Simulation summary

crystal, space group, theory, centre wavenumber of the strongest Raman band [1/cm], % of total integrated Raman intensity in the dominant peak, Raman scattering efficiency S of the strongest mode [×10⁻⁹ per cm per sr], Raman scattering efficiency dS/dΩ summed over all modes [×10⁻⁹ per cm per sr], average ion-clamped dielectric constant, experimental value
MgZnS2, R3m, DFT (r2SCAN), 78, 66, 61, 93, 4.56, -
Sr3La4O9, Cc, DFT (r2SCAN), 344, 6, 26, 420, 4.20, -
W2MoS6, P-6m2, r2SCAN+rVV10 and r2SCAN, 356, 40, 1200, 3100, 10.49, -
lithium niobite (LiNbO2), -, DFT (r2SCAN), 448, 82, 2500, 3100, 8.26, -
BaAl2O(BO3)2, R32, DFT (r2SCAN), 111, 38, 15, 40, 2.40, "electronic permittivity 2.46 (in the basal plane, square of the refractive index at the longest measured wavelength)"
ReGaSi, P4/nmm, DFT (r2SCAN), 448, 68, 4400, 6600, 19.51, -
tetragonal Na3PS4, P-421c, DFT (r2SCAN), 412, 49, 480, 970, 3.86, -
pyrochlore holmium titanate, -, DFT (r2SCAN), 312, 62, 630, 1000, 5.41, -